1. K16Ti15OsS40 (P1): r2SCANh theoretical E_g (with SOC) 1.43 eV, crystal density 2.69 g/cc, signed distance to the hull of all other phases (positive above) 43 meV atom⁻¹
2. triclinic barium hexatitanate (P-1): r²SCAN volume 11.5 Å^3/atom; vs measured: volume 11.44 Å³/atom (diffraction)
3. Al2TeO6 (P-31m): r²SCAN static dielectric constant ε_0 in the Fröhlich polaron model 10.9, ⟨ħω_LO⟩ 94 meV
4. tetragonal Cd2TeSe (P-4m2): HSE06 volume 32.0 Å^3/atom